compound & symmetry & case & measured & functional & remark & result \\
\hline
K$_2$SnBrI$_3$ & No. 71 & - & - & LDA & doubtful: it includes the strain energy of another functional's geometry & formation energy -1.33 eV/atom \\
In$_7$NP$_6$ & No. 119 & - & - & PBEsol & - & elastic constant C33 96.31 GPa; elastic constant C44 42.79 GPa; Poisson's ratio (Hill average) 0.303; Vickers hardness (empirical estimate) 4.991 GPa; longitudinal speed of sound in a polycrystal 4.823 km/s; transverse speed of sound in a polycrystal 2.566 km/s \\
TiCoAl$_5$ & No. 123 & - & - & EAM (force field) & doubtful: it relaxed to a cell whose proportions differ from the given one's by over 8% & bulk modulus 78 GPa \\
Nb3Ir & Pm-3n & - & volume = 16.89 Å³/atom (diffraction) & HSE06 & - & volume 16.9 Å³/atom \\
Mg2HgZnSe4 & Pmm2 & - & - & r2SCAN & - & volume 26.1 Å³/atom \\
B2 PdIn & - & (111)-plane biaxial strain: +2%, cell clamped out of plane & - & LDA & - & density of states within about 0.2 eV of the Fermi level 0.375 states/eV per atom; mean Fermi velocity 9.426 10⁵ m/s; energy relative to the unstrained cell 12.44 meV/atom; mean in-plane stress, positive in tension 5.693 GPa \\
Sm$_3$CoSn & No. 221 & - & - & PET-OMat-S (machine-learned potential) & - & bulk modulus 49 GPa \\
Ba$_6$Se$_3$Te$_2$S & No. 12 & - & - & revPBE0 & - & bulk modulus 33 GPa \\
Na$_4$LiI$_5$ & No. 166 & - & - & PBEsol & - & hole mass (harmonic mean over directions) 0.815 m_e; shear modulus (Hill average) 9.66 GPa; Young's modulus (Hill average) 24.60 GPa; elastic constant C11 29.36 GPa; elastic constant C12 11.47 GPa \\
CSe$_2$ & No. 64 & - & - & HISS & - & calculated smallest direct gap 3.503 eV \\
SbP3S2Se4 & Cm & - & - & rVV10 & - & mean distance from P to its nearest neighbour 2.217 Å; mean distance from Sb to its nearest neighbour 2.648 Å \\
Ti$_6$MoWCo$_4$ & No. 139 & - & - & SCAN & doubtful: it includes the strain energy of another functional's geometry & energy of mixing from Ti3WCo2 and Ti3MoCo2 in the P4/mmm structure 0.456 meV/atom \\